At the DFT-r2SCAN level, Na5Pd2Tl5 in C2/m shows a computed band-gap energy of 0.0 eV. According to r²SCAN+rVV10, trigonal Bi<sub>4</sub>GeTe<sub>7</sub> in P-3m1 has a lowest zone-center optical phonon frequency of 12 1/cm and a top of the phonon spectrum at Γ with the LO–TO correction applied of 153 1/cm. According to DFT-r2SCAN, tetragonal V<sub>2</sub>SiO<sub>5</sub> in I4<sub>1</sub>/amd has a κ-weighted median phonon MFP (r2SCAN, BTE, 300 K) of 12.0 nm and a four-phonon contribution to the total scattering rate of heat-carrying phonons at 300 K (BTE, r2SCAN) of 6.6 %. At the DFT-r2SCAN level, monoclinic Ti<sub>4</sub>TaC<sub>4</sub> in C2/m shows a density of 6.74 g/cm³, an energy relative to the most stable decomposition products of 0 meV per atom, an energy of cohesion of 7.30 eV/atom and a total density of states (TDOS) at E<sub>F</sub> of 0.31 per eV per atom. According to DFT-r2SCAN, the (130) surface plane of orthorhombic Ba<sub>2</sub>Pt<sub>3</sub>Ge<sub>5</sub> in Ibam has an E<sub>surf</sub> of 0.8 J/m2. According to phonons alone in r²SCAN, at 300 K, rhombohedral Nb<sub>6</sub>MoRu in R-3m (spin-orbit: if heavy) has a resistivity due to electron-phonon scattering at 300 K of 10.53 uOhm cm and an electron mean free path λ at 300 K (r2SCAN, with any SOC correction) of 7.3 nm. According to DFT-r2SCAN, the (11-21) surface plane of hexagonal ScFe<sub>3</sub>Si<sub>2</sub> in P6/mmm has an E<sub>surf</sub> of 2.1 J/m2. According to DFT-r2SCAN, AgInSnS4 in P4122 has a compression modulus of 71 GPa. At the DFT-r2SCAN level, tetragonal La<sub>8</sub>Ge<sub>5</sub>Se in I-4 shows a volume per atom of 29 Å³ per atom. At the isotropic Eliashberg theory in r²SCAN level, CaNbO3 in Pnma shows a superconducting T<sub>c</sub> within the isotropic approximation to Eliashberg theory of 0.2 K. According to DFT-r2SCAN, orthorhombic MnPd<sub>2</sub>Cu<sub>5</sub> in Pbam has a density of 9.50 g/cm³, an energy relative to the most stable decomposition products of 21 meV per atom, an energy of cohesion of 4.03 eV/atom and a total density of states (TDOS) at E<sub>F</sub> of 0.26 per eV per atom. According to DFT-HSE06, tetragonal ordered Mg<sub>0.5</sub>Hg<sub>0.5</sub>Te in I-42d (temperature: 300) has a κ<sub>L</sub> along c at 300 K (HSE06, phonon BTE) of 1.21 W/(m K). According to an optimally tuned hybrid with spin-orbit coupling, stannite CuZn<sub>2</sub>GaSe<sub>4</sub> in I-42m has a computed band-gap energy of 2.2 eV. According to DFT-r2SCAN, monoclinic Pd<sub>3</sub>Se<sub>4</sub> in C2/m has a G of 18 GPa and a Young's modulus of elasticity of 49 GPa. At the DFT-r2SCAN level, cubic zirconium oxide sulfide shows a formation energy from the elements of -2.8 eV/atom. At the r²SCAN+U level, Ti2V(PO4)3 in R-3c shows a G of 67 GPa and a Young's modulus of elasticity of 174 GPa. At the r²SCAN+rVV10 level, the (10-14) surface of V3MoO6 in R32 shows an E<sub>surf</sub> of 1.7 J/m2. At the DFT-r2SCAN level, orthorhombic Mn<sub>3</sub>Rh<sub>13</sub> in Amm2 shows a maximum local moment m<sub>max</sub> of 3.73 μB, a saturation magnetisation μ_0M_s of 0.00 T, an absolute DOS spin polarization at E<sub>F</sub> of 0.00 % and a ferromagnetic stabilization energy relative to the lowest competing magnetic order of -102 meV per magnetic atom. At the Meep, on r²SCAN with the gap of HSE06 level, β-Ca<sub>3</sub>Al<sub>2</sub>N<sub>4</sub> shows an efficiency of one zone of a flat lens at a wavelength of 532 nm of 41.6 %. At the DFT-r2SCAN level, cubic MoZn<sub>7</sub> in Fm-3m shows a r2SCAN square-wire resistivity ρ (w = 8 nm, T = 300 K, any SOC correction included) of 41.4 uOhm cm, a Drude relaxation time at 300 K of 14.5 fs, a ρ<sub>ph</sub>(77 K) from Ziman's formula (r2SCAN, with any SOC correction) of 2.81 uOhm cm, an intraband plasma energy at the r2SCAN level of 4.42 eV, a relative increase in electron-phonon resistivity with temperature at 300 K in r²SCAN (spin-orbit correction included, if any) of 0.359 % per K and a r2SCAN electrical resistivity anisotropy ratio (max/min, including any SOC correction) of 1.00. According to time-dependent r²SCAN, monoclinic Ba<sub>3</sub>BiRuIrO<sub>9</sub> in Cc has a main peak position of the TDDFT energy-loss function of 27.3 eV. At the Boltzmann equation in r²SCAN+rVV10 level, monoclinic ordered HgGeSb<sub>1.5</sub>P<sub>0.5</sub> in C2 (remark: without scattering by electrons; metallic, and in good metals electrons carry most of the heat; the lattice part leaves out scattering by electrons, so may be too high) shows a κ<sub>L</sub>,max/κ<sub>L</sub>,min (r2SCAN+vdW, 300 K) of 1.23, a smallest principal value of the lattice thermal conductivity tensor at 300 K from r²SCAN with van der Waals interactions of 0.66 W/(m K) and a mean κ<sub>lat</sub> at T = 300 K obtained by solving the phonon Boltzmann equation with r2SCAN force constants of 0.76 W/(m K). According to phonons alone in r²SCAN, at 300 K, Ti4CO in I-4m2 (spin-orbit: if heavy) has a resistivity due to electron-phonon scattering at 300 K of 64.47 uOhm cm and an electron mean free path λ at 300 K (r2SCAN, with any SOC correction) of 3.3 nm. According to DFT-r2SCAN, trigonal Tm<sub>2</sub>O<sub>2</sub>(CN<sub>2</sub>) in P-3m1 has a density of 7.38 g/cm³ and an energy relative to the most stable decomposition products of -62 meV per atom. At the r²SCAN+rVV10 level, orthorhombic Rb<sub>2</sub>Ce<sub>2</sub>S<sub>5</sub> in Cmce shows a volume per atom of 26 Å³ per atom. According to derived from AMSET without the carriers' screening of phonons (r²SCAN's bands fitted to HSE06's, with spin-orbit coupling), and from the phonons' Boltzmann equation (r²SCAN), Ag2MgGeS4 in I-4 has a dimensionless figure of merit at 600 K, optimised over electron concentration, with the phonon thermal conductivity scaled from 300 K of 0.484. At the DFT-r2SCAN level, olivine Mn<sub>2</sub>GeS<sub>4</sub> shows a volume per atom of 20 Å³ per atom. In experiments on it, the volume is 20.55 Å³/atom (diffraction). According to DFT-HSE06, monoclinic Mg<sub>2</sub>ZnTe<sub>3</sub> in Cc has a computed smallest direct gap of 2.85 eV, a computed E<sub>gap</sub> with SO coupling of 2.56 eV, a density of 4.28 g/cm³ and an energy relative to the most stable decomposition products of 11 meV per atom. According to DFT-r2SCAN, hexagonal Ca<sub>2</sub>Rh<sub>12</sub>Sb<sub>7</sub> in P-6 has a formation energy from the elements of -0.6 eV/atom. At the DFT-r2SCAN level, tetragonal Ti<sub>3</sub>Mn<sub>2</sub>In in P4/mmm shows a redness minus yellowness (a* − b*) of -0.2. According to r²SCAN, for the best-conducting or the mean polarisation, Ti2InC in P63/mmc (remark: above a zero of ε1 at 0.69 eV that is too damped to count) has a lowest plasmon energy for the most conductive or the average polarisation of 15.02 eV. According to DFT-r2SCAN, Sr3Al3Ge2SbO14 in P321 has a density of 4.59 g/cm³, an energy relative to the most stable decomposition products of -26 meV per atom and an energy of cohesion of 5.65 eV/atom.